Formula  Space group  Functional  Remark  E_form [eV per atom]  lab value
WSiC₂  R3m  WC  doubtful: it includes the strain energy of another functional's geometry  0.28  -
HfP₂  P6/mmm  GGA-PBEsol  -  -0.31  -
Al₅MoAgTi  P4/mmm  GGA-PBEsol  -  -0.24  -
Cu₆AuPt  Fm3̄m  PET-OMAD-S (machine-learned potential)  -  -0.10  -
rock-salt SrSe  -  DFT-LDA  -  -2.13  formation enthalpy -387 kJ/mol, or -2.01 eV/atom (cubic)
ordered Ge₀.₅Si₀.₅C  R3m  GGA-PBEsol  -  0.28  -
ordered Hf₀.₇₅Ti₀.₂₅H₂  I4/mmm  GGA-PBEsol  -  -0.60  -
TiNi2Al  Fm-3m  r2SCAN meta-GGA  -  -0.64  -
antiperovskite InLu₃N  Pm3̄m  GGA-PBEsol  -  -1.08  -
Al₂MoV₃N₂  P3m1  WC  doubtful: it includes the strain energy of another functional's geometry  -0.75  -
rock-salt YSe  Fm-3m  DFT-LDA  -  -1.91  -
Pd2AuSbSn  P3m1  GGA-PBE  doubtful: it includes the strain energy of another functional's geometry  -0.26  -
NbWC₂  Pmm2  r2SCAN meta-GGA  -  -0.21  -
WTa₃C₂  P3m1  RPBE  -  -0.51  -
RuCu  P-6m2  r2SCAN meta-GGA  -  0.34  -
GaInSbP₃  P3m1  r2SCAN meta-GGA  -  -0.01  -
AlCoCuTi  P4mm  GGA-PBE  -  -0.35  -
AuKTe  P6₃/mmc  PET-OMAD-S (machine-learned potential)  -  -0.60  -
ZnLiF₃  Pm3̄m  GGA-PBEsol  -  -2.32  -
GaBP₂  P4̄m2  GGA-PBEsol  -  -0.21  -
Nb₂Si₂CN  P4mm  GGA-PBEsol  -  -0.36  -
Al₄PN₃  P4̄3m  DFT-LDA  -  -1.20  -
InScAl2N4  R-3m  GGA-PBEsol  -  -1.08  -
PdSiGe  I-4m2  rVV10  -  0.11  -
CdTe  P6₃/mmc  BLYP  -  -0.27  CdTe (F-43m): formation enthalpy -101 kJ/mol (at 298 K, by metal solution calorimetry)
Al₂GaN₂As  I4̄m2  PET-MAD-S 1.6 (machine-learned potential)  -  -0.68  -
SnInAg₂  P4/mmm  GGA-PBEsol  -  0.03  -
HfTiCP  P3m1  PET-MAD-S 1.6 (machine-learned potential)  -  -1.01  -
CuIr  P4/mmm  GGA-PBE  -  0.26  -
WTaN  P3m1  PET-OMat-S (machine-learned potential)  -  -0.37  -
MoCu2Al  F-43m  WC  -  0.17  -
211 MAX phase AlTi₂C  -  GGA-PBE  -  -0.75  -